DFT results

According to r2SCANh, As2O9Zn4 [P2_1/c, monoclinic] has a volume of 11.9 Å³ per atom. In experiments on it, the volume is 11.92 Å³/atom (diffraction).

At the hybrid DFT (HSE06) level, CoCu2O6Te [I2_12_12_1, orthorhombic] shows a volume of 11.0 Å³ per atom.

At the the Boltzmann equation for a metal (on r2SCAN's electron-phonon coupling, with PBEsol's spin-orbit correction) level, Ta3Re [Fm-3m] shows a mean free path of electrons at 300 K in r2SCAN, with any correction for spin-orbit coupling of 8.6 nm, a phonon-limited resistivity at 300 K of 8.62 μΩ cm, a resistivity at 300 K of a square wire 8 nm wide in r2SCAN, with any correction for spin-orbit coupling of 17.4 μΩ cm, a Drude lifetime of the electrons at 300 K in r2SCAN, with any correction for spin-orbit coupling of 10.6 fs, a ratio of the highest to the lowest resistivity by direction in r2SCAN, with any correction for spin-orbit coupling of 1.00 and a phonon-limited resistivity at 300 K along the best direction in r2SCAN, with any correction for spin-orbit coupling of 8.62 μΩ cm.

At the DFT (r2SCAN) level, Ga3Y4Zn [Pmm2, orthorhombic] shows a formation energy of -0.65 eV per atom.

According to DFT (r2SCAN), alpha-B [R-3m, rhombohedral] has a shear modulus of 210 GPa and a Young's modulus of 476 GPa. Experimentally, B (phase not stated) has a Young's modulus of 390 GPa. Experimentally, B (β-rhombohedral (R-105), R-3m) has a shear modulus of 203 GPa (sound velocity).

According to r2SCAN+rVV10, Cd3Se2S [Cmc21] has a theoretical band gap of 1.25 eV.

At the hybrid DFT (HSE06) level, La3O12Sc5 [Ia-3d, cubic] shows a theoretical least direct gap of 5.22 eV.

At the DFT (r2SCAN) level, the (01-12) surface of NaLu2F7 [R-3m] shows an ionization potential of 8.70 eV.

According to DFT (r2SCAN), CaZrTeO6 [P312] has a volume of 13.7 Å³ per atom.

According to DFT (r2SCAN), the N5OTi6(10-1) surface [C2/m, monoclinic] has a surface energy of 1.51 J/m².

At the DFT (r2SCAN) level, KPd6Se2 [R-3m, rhombohedral] shows a formation energy of -0.08 eV per atom.

According to Boltzmann equation in the hybrid HSE06, Ga3O7V [R3m, rhombohedral] (temperature: 300) has a mean lattice thermal conductivity at 300 K by the Boltzmann equation in HSE06 of 4.94 W/(m K), a lattice thermal conductivity in its worst direction at 300 K by the Boltzmann equation in HSE06 of 4.61 W/(m K), a ratio of the best direction's lattice thermal conductivity to the worst's at 300 K by the Boltzmann equation in HSE06 of 1.11, a mean width of the phonons, as a share of their frequency, at 300 K by the Boltzmann equation in HSE06 of 3.10 % and a share of the lattice thermal conductivity that is tunnelling between modes at 300 K by the Boltzmann equation in HSE06 of 9.00 %.

At the hybrid DFT (HSE06) level, LiS2Y [R-3m, rhombohedral] shows a theoretical band gap of 2.90 eV.

At the r2SCAN+U level, the (110) surface of Ca4Al6O13 [I-43m] shows an ionization potential of 4.81 eV.

According to DFT (r2SCAN), GaHgSbTe [R3m, rhombohedral] has a volume of 31.9 Å³ per atom.

At the hybrid DFT (HSE06) level, ordered Hg0.2Cd0.8Te [R3m, rhombohedral] shows a theoretical band gap of 0.97 eV. In the lab, Hg0.2Cd0.8Te (alloy, F-43m) shows a band gap of 1.05 eV (300 K, optical transmission).

At the r2SCAN+U level, CrO4U [Pbcn, orthorhombic] shows a net magnetic moment of 0.67 μB per atom.

At the Boltzmann equation in the hybrid HSE06 level, AlSbTeZn [R3m, rhombohedral] shows a share of the lattice thermal conductivity that is tunnelling between modes at 300 K by the Boltzmann equation in HSE06 of 0.26 %, a ratio of the best direction's lattice thermal conductivity to the worst's at 300 K by the Boltzmann equation in HSE06 of 1.13, a lattice thermal conductivity in its worst direction at 300 K by the Boltzmann equation in HSE06 of 14.23 W/(m K), a mean width of the phonons, as a share of their frequency, in HSE06 at 300 K of 0.6 % and a mean lattice thermal conductivity in HSE06 at 300 K of 15.44 W/(m K).

At the DFT (r2SCAN) level, VPd12 [Im-3] shows a volume of 15.2 Å³ per atom.

According to DFT (r2SCAN), Cu4MnS4 [I-42m, tetragonal] has a largest atomic moment of 3.44 μB, a magnetisation of 0.23 T, a size of the spin polarisation at Fermi level of 100 % and a lead of parallel spins over the best other order of 37 meV per magnetic atom.

According to the Boltzmann equation for a metal (on r2SCAN's electron-phonon coupling, with PBEsol's spin-orbit correction), CsIr2P2 [I4/mmm] has a mean free path of electrons at 300 K in r2SCAN, with any correction for spin-orbit coupling of 13.1 nm, a phonon-limited resistivity at 300 K in r2SCAN, with any correction for spin-orbit coupling of 22.73 μΩ cm, a resistivity at 300 K of a square wire 8 nm wide in r2SCAN, with any correction for spin-orbit coupling of 36.9 μΩ cm, a Drude lifetime of the electrons at 300 K of 19.3 fs, a ratio of the highest to the lowest resistivity by direction in r2SCAN, with any correction for spin-orbit coupling of 9.46 and a phonon-limited resistivity at 300 K along the best direction in r2SCAN, with any correction for spin-orbit coupling of 15.96 μΩ cm.

According to DFT (r2SCAN), O9P3Ti [Cc, monoclinic] has a formation energy of -2.50 eV per atom.

According to DFT (r2SCAN), HfLaO6Sb [P312, trigonal] has a lattice thermal conductivity in its best direction at 300 K by the Boltzmann equation in r2SCAN of 6.74 W/(m K).

At the DFT (r2SCAN) level, BiC3Ti4 [R-3m, rhombohedral] (remark: the magnetic order is undecided) shows a largest atomic moment of 0.26 μB, a magnetisation of 0.00 T, a size of the spin polarisation at Fermi level of 0.00 % and a lead of parallel spins over the best other order of -1 meV per magnetic atom.